crystal; space group; case; method; remark; volume per atom [A^3/atom]; measured
TiMnO3; R3c; -; DFT-LDA; not the ground state; 10; TiMnO3 (R-3): volume 10.89 Å³/atom (diffraction)
CuAuLi8; #88; +0.5% biaxial strain in the (001) plane; r2SCAN+SOC; -; 16; -
BaPd3Ge; #74; -; HSE06 hybrid DFT; -; 22; -
SrC2-II; C2/c; -; PET-OMat-S (machine-learned potential); -; 19; volume 19.25 Å³/atom (diffraction)
SrZn3Ga; #107; -; PET-OMAD-S (machine-learned potential); -; 20; -
Zr3TiSe8; #215; -; LAK; -; 24; -
Co3Si; #194; +3% uniaxial strain along [1-100]; GFN1-xTB (tight binding); -; 11; -
In6GaN7; #146; -1.2% uniaxial strain along [1-100]; GFN1-xTB (tight binding); -; 17; -
Hf3Fe4Al; #166; -; r2SCAN meta-GGA; -; 14; -
Sm-type lithium; -; -; DFT-LDA; -; 19; volume 21.06 Å³/atom (20 K, diffraction)
Hg3SeTe2; #119; -; PET-OMat-S (machine-learned potential); -; 35; -
RbVBr6; #216; +3% uniaxial strain along [001]; PET-OMat-S+D3(BJ) (machine-learned potential); -; 34; -
Pd2NiSi4; #166; -; SevenNet-l3i5 (machine-learned potential); -; 15; -
CoCu4Al2; #107; -; BEEF-vdW; -; 13; -
sodium hydrogen selenide (NaHSe); #129; -; r2SCAN+D4; -; 21; -
CaPb3; Pm-3m; -2% biaxial strain in the (001) plane; DFT (PBEsol); -; 28; unstrained CaPb3 (Pm-3m): volume 29.25 Å³/atom (diffraction)
Ga4NP2As; #8; -3% uniaxial strain along [001]; SOGGA; -; 18; -
Ti4NiAg; #123; -1% biaxial strain in the (110) plane; HSE06 hybrid DFT; -; 16; -
ScInSeTe2; #166; R-3m order with 0% unlike pairs; r2SCAN+D3(BJ); -; 28; -
Sc8Te3Se9; C2; +1.5% biaxial strain in the (010) plane; MACE-MPA-0 (machine-learned potential); -; 27; -
Pt4Co4Ge; #139; -; DFT-LDA; -; 13; -
V5CN4; R-3m; -; DFT-LDA; -; 8; -
MgCdZn4O6; #8; -; DFT (PBEsol); -; 13; -
Ti2WAl2; C2/m; -1.2% biaxial strain in the (001) plane; r2SCAN meta-GGA; -; 16; -
InGa4P2Sb3; #44; -; DFT (PBEsol); -; 26; -
CaSc2Pt3; #123; +1.5% uniaxial strain along [001]; r2SCAN meta-GGA; -; 19; -
Ba6Bi3N2; #139; -; PET-MAD-S 1.6 (machine-learned potential); -; 38; -
BaSr2S3; #15; -; rev-vdW-DF2; -; 30; -
Nb4ReMo; #65; at 1.5 GPa; PET-OMat-S (machine-learned potential); -; 17; -
GaBP2; #156; +0.8% biaxial strain in the (11-20) plane; DFT-LDA; -; 16; -
Ba3Ga2Ge2; #71; +2.4% biaxial strain in the (001) plane; r2SCAN meta-GGA; -; 32; -
TlSiP; R3m; -; r2SCAN meta-GGA; -; 25; -